monoclinic InGaAl2N4 in Cm, No. 8, S substitutional on N (S_N) (site 1 of 8), 1 in 16
functional: r2SCAN meta-GGA
calculated largest gap near EF: 1.880 eV
calculated HOMO-LUMO gap: 0.000 eV

Ga2AlAs3 in P1
functional: PBE0@PBE
calculated largest gap near EF: 2.199 eV
calculated HOMO-LUMO gap: 2.199 eV

ScCl3, Br substitutional on Cl (Br_Cl) in a sheet, 1 in 24
functional: DFT (PBE)
calculated largest gap near EF: 3.589 eV
calculated HOMO-LUMO gap: 3.589 eV

orthorhombic CuTaS3 in Pnma, No. 62
functional: HSE06 hybrid DFT
calculated largest gap near EF: 1.185 eV
calculated HOMO-LUMO gap: 1.185 eV
experiment: band gap = 1.24 eV (photoluminescence)

monoclinic Hg3SSeBr2 in C2, No. 5, Al substitutional on Hg (Al_Hg) (site 4 of 4), 16.7% Al
functional: r2SCAN meta-GGA
calculated largest gap near EF: 1.198 eV
calculated HOMO-LUMO gap: 0.000 eV

orthorhombic GeSiO4 in Cmmm, No. 65
functional: HSE03
calculated largest gap near EF: 4.962 eV
calculated HOMO-LUMO gap: 4.962 eV

trigonal BaAlSiH in P3m1, No. 156, Ge substitutional on Al (Ge_Al), under +0.5% of biaxial strain in the (0001) plane (on the ordered crystal's own axes), 1 in 9
functional: PBEsol+D3(BJ)
calculated largest gap near EF: 0.457 eV
calculated HOMO-LUMO gap: 0.000 eV

tetragonal ScSi2TaO8 in I-4m2, No. 119, Sb substitutional on Si (Sb_Si) (site 1 of 2), 1 in 6
functional: HSE06 hybrid DFT
calculated largest gap near EF: 2.680 eV
calculated HOMO-LUMO gap: 0.000 eV

trigonal Al8Se7S in P3m1, No. 156, Te substitutional on Se (Te_Se) (site 4 of 7), 1 in 28
functional: HSE06@PBE
calculated largest gap near EF: 1.824 eV
calculated HOMO-LUMO gap: 1.824 eV

hexagonal WMoS2Te2 in P-6m2, No. 187, P substitutional on S (P_S), under -1.6% of biaxial strain in the (0001) plane (on the ordered crystal's own axes), 1 in 8
functional: HSE06 hybrid DFT
remark: doubtful
calculated largest gap near EF: 0.688 eV
net μ_spin per cell: 0.500 μ_B
maximum atom-resolved spin moment: 0.054 μ_B

MoS2, neutral S-on-Mo antisite (S_Mo) in a sheet, under +1.5% of biaxial strain in its plane, 36-atom cell
functional: HSE06@PBE
calculated largest gap near EF: 0.884 eV
calculated HOMO-LUMO gap: 0.884 eV

CuAu-ordered GaAlN2 in P-4m2, No. 115, neutral Ga-site vacancy (V_Ga), 32-atom cell
functional: DFT (PBE)
calculated largest gap near EF: 2.007 eV
calculated HOMO-LUMO gap: 0.507 eV

NaI in Fm-3m, Ag substituting for Na, 1 in 16
functional: HSE06@PBE
calculated largest gap near EF: 4.041 eV
calculated HOMO-LUMO gap: 4.041 eV
experiment: undoped NaI (rock salt, Fm-3m): band gap = 5.9 eV (mostly low-temperature values)

proustite Ag3AsS3, neutral Ag-site vacancy (V_Ag), 28-atom cell
functional: r²SCAN+D3(BJ)
calculated largest gap near EF: 1.365 eV
calculated HOMO-LUMO gap: 0.000 eV
experiment: undoped Ag3AsS3 (R3c): band gap = 2.0 eV (approximate)

Si2GeO6 in C2
functional: HSE06 hybrid DFT
calculated largest gap near EF: 6.467 eV
calculated HOMO-LUMO gap: 6.467 eV

cubic MnRh2O4 in Fd-3m, No. 227
functional: LDA+U
calculated largest gap near EF: 0.776 eV
calculated HOMO-LUMO gap: 0.776 eV

NaTlSb2Te4 in P-1
functional: DFT (PBEsol)
calculated largest gap near EF: 0.466 eV
calculated HOMO-LUMO gap: 0.466 eV

matlockite-type BaFCl in P4/nmm, No. 129
functional: HSEsol
calculated largest gap near EF: 6.721 eV
calculated HOMO-LUMO gap: 6.721 eV

In2SSe2, 2D slab
functional: DFT (PBEsol)
calculated largest gap near EF: 0.952 eV
calculated HOMO-LUMO gap: 0.952 eV

ilmenite LiNbO3, neutral Li-site vacancy (V_Li), 40-atom cell
functional: revPBE
calculated largest gap near EF: 3.875 eV
calculated HOMO-LUMO gap: 0.000 eV
experiment: undoped LiNbO3 (trigonal, R3c): band gap = 4.0 eV

hexagonal WMoSe4 in P-6m2, No. 187, Te substitutional on Se (Te_Se) (next to 3 Mo), 1 in 16
functional: rSCAN
calculated largest gap near EF: 0.868 eV
calculated HOMO-LUMO gap: 0.868 eV
experiment: Mo0.5W0.5Se2 (monolayer, P63/mmc): optical gap = 1.65 eV (monolayer, 12 K, photoluminescence)

LaScSi2O7 in C2, N substituting for O (site 3 of 4), 14.3% N
functional: r2SCAN meta-GGA
calculated largest gap near EF: 2.472 eV
calculated HOMO-LUMO gap: 1.604 eV

2H-WS2 in P63/mmc, V substituting for W, under +2.4% of biaxial strain in the (0001) plane, 1 in 8
functional: GFN1-xTB (tight binding)
calculated largest gap near EF: 0.590 eV
calculated HOMO-LUMO gap: 0.000 eV
experiment: undoped WS2 (2H, P63/mmc): band gap = 1.4 eV (bulk, indirect)

tetragonal PbSi2N4 in I-42d, No. 122
functional: HSE06+D3(BJ)
remark: doubtful
calculated largest gap near EF: 2.022 eV